First-principles data

TiNbRu4PtAl3 [Amm2, No. 38]; PET-OMat-S (machine-learned potential); isotropic shear modulus μ (Hill approximation): 95.90 GPa; aggregate Young's modulus Y (VRH): 248.5 GPa; isotropic Poisson ratio (VRH): 0.296; v_L (polycrystal): 5.944 km s⁻¹; transverse sound velocity v_t of the polycrystalline aggregate: 3.201 km s⁻¹; Debye temperature from elastic constants: 435.6 K
FeCoPdNi [Pmmm]; EAM (force field); isotropic shear modulus μ (Hill approximation): 52.63 GPa; aggregate Young's modulus Y (VRH): 141.9 GPa
TaNbN2 [P-3m1]; PET-OMat-S (machine-learned potential); isotropic shear modulus μ (Hill approximation): 184.7 GPa; aggregate Young's modulus Y (VRH): 463.1 GPa; elastic tensor component C11: 502.9 GPa; elastic tensor component C12: 211.8 GPa; elastic tensor component C13: 177.3 GPa; elastic tensor component C33: 705.0 GPa
Ti2CdPb [Pmmm, No. 47]; PET-OMAD-S (machine-learned potential); isotropic shear modulus μ (Hill approximation): 39.99 GPa; aggregate Young's modulus Y (VRH): 105.2 GPa; isotropic Poisson ratio (VRH): 0.316; v_L (polycrystal): 4.038 km s⁻¹; transverse sound velocity v_t of the polycrystalline aggregate: 2.097 km s⁻¹; Debye temperature from elastic constants: 262.0 K
Ca3BPO3 [P63/mmc]; PBEsol; isotropic shear modulus μ (Hill approximation): 46.52 GPa; aggregate Young's modulus Y (VRH): 114.3 GPa; elastic tensor component C11: 165.7 GPa; elastic tensor component C12: 45.88 GPa; elastic tensor component C13: 31.80 GPa
rock-salt SnS [Fm-3m]; RPBE; isotropic shear modulus μ (Hill approximation): 29.70 GPa; aggregate Young's modulus Y (VRH): 74.32 GPa; elastic tensor component C11: 117.1 GPa; elastic tensor component C12: 16.17 GPa; elastic tensor component C44: 20.52 GPa; isotropic Poisson ratio (VRH): 0.251 [observed: SnS (Pnma): shear modulus = 14.5 GPa (ultrasonic pulse echo), Young's modulus = 39.6 GPa (ultrasonic pulse echo), Poisson's ratio = 0.251 (polycrystal, 97% dense, ultrasonic longitudinal and transverse speeds)]
MnFeTiO5 [Cm, No. 8]; PET-OMat-S (machine-learned potential); isotropic shear modulus μ (Hill approximation): 61.32 GPa; aggregate Young's modulus Y (VRH): 161.7 GPa; isotropic Poisson ratio (VRH): 0.319; v_L (polycrystal): 7.439 km s⁻¹; transverse sound velocity v_t of the polycrystalline aggregate: 3.837 km s⁻¹; Debye temperature from elastic constants: 560.4 K
TaNbO4 [P-421m]; MACE-MPA-0 (machine-learned potential); isotropic shear modulus μ (Hill approximation): 73.53 GPa; aggregate Young's modulus Y (VRH): 200.8 GPa; elastic tensor component C11: 307.5 GPa; elastic tensor component C12: 222.5 GPa; elastic tensor component C13: 209.3 GPa; elastic tensor component C33: 349.6 GPa
YHg [Pm-3m, No. 221]; PET-OMAD-S (machine-learned potential); isotropic shear modulus μ (Hill approximation): 26.49 GPa; aggregate Young's modulus Y (VRH): 70.23 GPa; elastic tensor component C11: 90.06 GPa; elastic tensor component C12: 55.49 GPa; elastic tensor component C44: 35.28 GPa; isotropic Poisson ratio (VRH): 0.325
Sn2GePb [R3m, No. 160]; PET-MAD-S 1.6 (machine-learned potential); isotropic shear modulus μ (Hill approximation): 18.12 GPa; aggregate Young's modulus Y (VRH): 47.51 GPa; elastic tensor component C11: 70.55 GPa; elastic tensor component C12: 29.90 GPa; elastic tensor component C13: 25.57 GPa; elastic tensor component C33: 74.34 GPa
K4PbTe3 [I4/mcm, No. 140]; PET-OMAD-S (machine-learned potential); isotropic shear modulus μ (Hill approximation): 7.71 GPa; aggregate Young's modulus Y (VRH): 20.28 GPa; elastic tensor component C11: 32.65 GPa; elastic tensor component C12: 12.96 GPa; elastic tensor component C13: 13.86 GPa; elastic tensor component C33: 21.74 GPa
zinc-blende ZnSe [F-43m]; PBE; isotropic shear modulus μ (Hill approximation): 27.43 GPa; aggregate Young's modulus Y (VRH): 71.57 GPa; elastic tensor component C11: 84.13 GPa; elastic tensor component C12: 49.48 GPa; elastic tensor component C44: 37.33 GPa [observed: shear modulus = 28.5 GPa (polycrystal), Young's modulus = 70.3 GPa (polycrystal, CVD material), C11 = 85.9 GPa (298 K), C12 = 50.6 GPa (298 K), C44 = 40.6 GPa (295 K, ultrasonic pulse echo)]
elemental chromium (Cr) [Im-3m, No. 229]; PET-OMat-S (machine-learned potential); isotropic shear modulus μ (Hill approximation): 117.9 GPa; aggregate Young's modulus Y (VRH): 296.6 GPa; elastic tensor component C11: 418.7 GPa; elastic tensor component C12: 96.44 GPa; elastic tensor component C44: 95.51 GPa; isotropic Poisson ratio (VRH): 0.258 [observed: shear modulus = 115 GPa (bcc, polycrystal), Young's modulus = 290 GPa (wire), C11 = 339.8 GPa (bcc, 298 K), C12 = 68 GPa (bcc, single crystal, 300 K, adiabatic), C44 = 103 GPa (single crystal), Poisson's ratio = 0.21 (bcc)]
MnFe2Pt2Ni7 [Pmmm, No. 47]; PET-OMat-S (machine-learned potential); isotropic shear modulus μ (Hill approximation): 93.17 GPa; aggregate Young's modulus Y (VRH): 236.8 GPa
cubic perovskite caesium cadmium fluoride [Pm-3m, No. 221]; PET-OMat-S (machine-learned potential); isotropic shear modulus μ (Hill approximation): 23.79 GPa; aggregate Young's modulus Y (VRH): 62.11 GPa; elastic tensor component C11: 92.51 GPa; elastic tensor component C12: 33.53 GPa; elastic tensor component C44: 20.60 GPa; isotropic Poisson ratio (VRH): 0.305 [observed: shear modulus = 28.5 GPa (single crystal), C11 = 107.8 GPa (elastic wave velocities), C12 = 40.5 GPa (elastic wave velocities), C44 = 25 GPa (elastic wave velocities), Poisson's ratio = 0.307 (cubic perovskite, 298 K, Hill average of single-crystal elastic constants, ultrasonic pulse)]
zinc hexafluorostannate (ZnSnF6) [Pm, No. 6]; PBE+D3(BJ); isotropic shear modulus μ (Hill approximation): 15.87 GPa; aggregate Young's modulus Y (VRH): 43.33 GPa; isotropic Poisson ratio (VRH): 0.365; v_L (polycrystal): 4.013 km s⁻¹; transverse sound velocity v_t of the polycrystalline aggregate: 1.847 km s⁻¹
InSbSe2Te [R3m, No. 160]; PBE+D3(BJ); isotropic shear modulus μ (Hill approximation): 14.05 GPa; aggregate Young's modulus Y (VRH): 37.51 GPa; elastic tensor component C11: 78.71 GPa; elastic tensor component C12: 35.01 GPa; elastic tensor component C13: 24.98 GPa
InGaNAs [P3m1]; PBE (remark: doubtful); isotropic shear modulus μ (Hill approximation): 21.44 GPa; aggregate Young's modulus Y (VRH): 58.19 GPa; elastic tensor component C11: 85.75 GPa; elastic tensor component C12: 49.05 GPa; elastic tensor component C13: 56.68 GPa; elastic tensor component C33: 129.0 GPa
YSc2In2N5 [R3m, No. 160]; PET-OMat-S (machine-learned potential); isotropic shear modulus μ (Hill approximation): 104.6 GPa; aggregate Young's modulus Y (VRH): 260.1 GPa; elastic tensor component C11: 328.2 GPa; elastic tensor component C12: 100.1 GPa; elastic tensor component C13: 83.67 GPa; elastic tensor component C33: 330.4 GPa
triiron silicide (Fe3Si) [Pm-3m, No. 221]; PBEsol (remark: doubtful); isotropic shear modulus μ (Hill approximation): 69.87 GPa; aggregate Young's modulus Y (VRH): 188.6 GPa; isotropic Poisson ratio (VRH): 0.350 [observed: Fe3Si (Fm-3m): shear modulus = 88 GPa (experimental value quoted from Rausch and Kayser), Young's modulus = 200 GPa (polycrystal, 293 K, flexural resonance)]
RuPdSi2 [Pmn21, No. 31]; PET-OMat-S (machine-learned potential); isotropic shear modulus μ (Hill approximation): 95.02 GPa; aggregate Young's modulus Y (VRH): 243.3 GPa; isotropic Poisson ratio (VRH): 0.280; v_L (polycrystal): 6.355 km s⁻¹; transverse sound velocity v_t of the polycrystalline aggregate: 3.510 km s⁻¹; Debye temperature from elastic constants: 480.9 K
Co2Cu3 [R-3m, No. 166]; EAM (force field); isotropic shear modulus μ (Hill approximation): 57.97 GPa; aggregate Young's modulus Y (VRH): 152.1 GPa; elastic tensor component C11: 241.8 GPa; elastic tensor component C12: 98.41 GPa; elastic tensor component C13: 71.69 GPa; elastic tensor component C33: 247.7 GPa
GaAl2Bi3 [P3m1, No. 156]; PBEsol; isotropic shear modulus μ (Hill approximation): 21.89 GPa; aggregate Young's modulus Y (VRH): 56.13 GPa; elastic tensor component C11: 76.19 GPa; elastic tensor component C12: 27.94 GPa; elastic tensor component C13: 24.40 GPa; elastic tensor component C33: 80.17 GPa
ordered Cd0.5Zn0.5S [P3m1, No. 156]; PBEsol; isotropic shear modulus μ (Hill approximation): 23.17 GPa; aggregate Young's modulus Y (VRH): 62.39 GPa; elastic tensor component C11: 95.31 GPa; elastic tensor component C12: 51.69 GPa; elastic tensor component C13: 47.41 GPa
ordered Cd0.75Hg0.25S0.75Se0.25 [P3m1, No. 156]; LDA; isotropic shear modulus μ (Hill approximation): 15.32 GPa; aggregate Young's modulus Y (VRH): 42.55 GPa; elastic tensor component C11: 84.89 GPa; elastic tensor component C12: 55.36 GPa; elastic tensor component C13: 49.29 GPa
ordered ZnSe0.5Te0.5 [P3m1, No. 156]; PET-OMat-S (machine-learned potential); isotropic shear modulus μ (Hill approximation): 22.71 GPa; aggregate Young's modulus Y (VRH): 58.63 GPa; total energy with respect to the R3m structure: 2.95 meV/atom; isotropic Poisson ratio (VRH): 0.291; v_L (polycrystal): 3.825 km s⁻¹; transverse sound velocity v_t of the polycrystalline aggregate: 2.077 km s⁻¹
GaTaC2 [P63mc, No. 186]; PET-OMat-S (machine-learned potential); isotropic shear modulus μ (Hill approximation): 55.82 GPa; aggregate Young's modulus Y (VRH): 149.2 GPa; elastic tensor component C11: 260.7 GPa; elastic tensor component C12: 136.4 GPa; elastic tensor component C13: 88.03 GPa; elastic tensor component C33: 231.8 GPa
wurtzite beryllium selenide; PBE+D2; isotropic shear modulus μ (Hill approximation): 56.41 GPa; aggregate Young's modulus Y (VRH): 137.9 GPa; elastic tensor component C11: 163.2 GPa; elastic tensor component C12: 49.10 GPa; elastic tensor component C13: 32.08 GPa
zinc-blende GaSb [F-43m]; PBEsol; isotropic shear modulus μ (Hill approximation): 30.51 GPa; aggregate Young's modulus Y (VRH): 76.25 GPa; elastic tensor component C11: 79.95 GPa; elastic tensor component C12: 36.22 GPa; elastic tensor component C44: 38.14 GPa; isotropic Poisson ratio (VRH): 0.250 [observed: shear modulus = 35.4 GPa (zincblende, isotropic polycrystal average), Young's modulus = 76 GPa (sphalerite), C11 = 88.5 GPa (ZnS type, single crystal, adiabatic), C12 = 40.23 GPa (cubic), C44 = 43.3 GPa (zincblende, single crystal), Poisson's ratio = 0.248 (isotropic average of measured elastic constants)]
zinc(II) chloride (ZnCl2) [R-3m, No. 166]; LDA; isotropic shear modulus μ (Hill approximation): 16.34 GPa; aggregate Young's modulus Y (VRH): 42.28 GPa; elastic tensor component C11: 92.92 GPa; elastic tensor component C12: 31.56 GPa; elastic tensor component C13: 14.32 GPa
Al2NP [R3m, No. 160]; SevenNet-0 (machine-learned potential); isotropic shear modulus μ (Hill approximation): 35.56 GPa; aggregate Young's modulus Y (VRH): 93.60 GPa; elastic tensor component C11: 108.0 GPa; elastic tensor component C12: 35.88 GPa; elastic tensor component C13: 81.88 GPa; elastic tensor component C33: 268.9 GPa
BN [F-43m]; PBEsol; isotropic shear modulus μ (Hill approximation): 389.5 GPa; aggregate Young's modulus Y (VRH): 875.8 GPa; elastic tensor component C11: 795.9 GPa; elastic tensor component C12: 184.8 GPa; elastic tensor component C44: 458.2 GPa [observed: shear modulus = 409 GPa (cubic), Young's modulus = 909 GPa (single crystal), C11 = 820 GPa (cubic (c-BN)), C12 = 190 GPa (cubic, 298 K), C44 = 480 GPa]